Simulation summary

ilmenite-type CaSnO3 by r2SCAN meta-GGA -> crystallographic density D_x 5.14 g cm⁻³, decomposition energy (negative if stable) 12 meV atom⁻¹, cohesion energy 5.23 eV atom⁻¹; vs experiment: CaSnO3 (perovskite type, Pnma): density 5.572 g/cm³ (X-ray cell volume)
IrNb9Se20 (P-1) by r²SCAN+rVV10 -> magnetic moment 0.00 μ_B/atom
Cu2SeCl (I-42d), (103) surface by r²SCAN+rVV10 (remark: perhaps lowered by a distortion) -> surface formation energy 0.41 J m-2
cubic Nb2WMo (Fm-3m) by r2SCAN meta-GGA -> E_f -0.08 eV atom⁻¹
tetragonal Tb4PdZn3(104) surface (P4/mmm) by RPBE -> E_ads(H) from RPBE -0.56 eV
Zr2PbC MAX phase by r2SCAN meta-GGA -> G 77 GPa, modulus of elasticity in tension 191 GPa
monoclinic Na2TiOS2 (P21/c) by r2SCAN meta-GGA -> atomic volume 20.4 Å3/atom
K2ZnI4 (P21/m) by r2SCAN meta-GGA -> crystallographic density D_x 3.67 g cm⁻³, decomposition energy (negative if stable) -9 meV atom⁻¹, cohesion energy 2.46 eV atom⁻¹
cubic TbB12 (Fm-3m) by r2SCAN meta-GGA -> crystallographic density D_x 4.55 g cm⁻³, decomposition energy (negative if stable) -10 meV atom⁻¹, DOS at E_F 0.07 per eV per atom; vs experiment: density 4.54 g/cm³ (cubic, theoretical density)
LiLa2ReO6 (P21/c) by r²SCAN+rVV10 -> E_f -2.91 eV atom⁻¹
tetragonal Zn2SnSe4 (I-42m) by HSE06 hybrid DFT -> calculated E_g (direct) 1.99 eV, calculated electronic band gap E_g with SOC included 1.87 eV
scheelite-type LiBiF4 by r²SCAN+rVV10 -> G 26 GPa, modulus of elasticity in tension 71 GPa
orthorhombic YScO3 (Ibca), pH: 7 by a Pourbaix diagram (r²SCAN, with tabulated energies of ions and oxides) -> aqueous decomposition free energy ΔG_pbx at 1.23 V and pH 7 0.13 eV atom⁻¹, fraction of non-O, non-H atoms dissolved or released as gas at pH 7 and 1.23 V 50 %, volume ratio of oxygen-containing solid products to the parent phase at pH 7 and 1.23 V 0.4
tetragonal Ba16LaAg8Sc7O32 (I4/mmm) by r2SCAN meta-GGA -> crystallographic density D_x 5.67 g cm⁻³, decomposition energy (negative if stable) 29 meV atom⁻¹, cohesion energy 5.45 eV atom⁻¹
tetragonal Ag2GaAlTe4 (I-4), neutral point defect v_Al, Al-rich growth conditions by r²SCAN+rVV10 -> E_form 3.05 eV
rhombohedral Ba4ZrO6 (R-3c) by DD-RSH-CAM with spin-orbit coupling -> calculated DD-RSH-CAM minimum direct gap minus fundamental gap 0.00 eV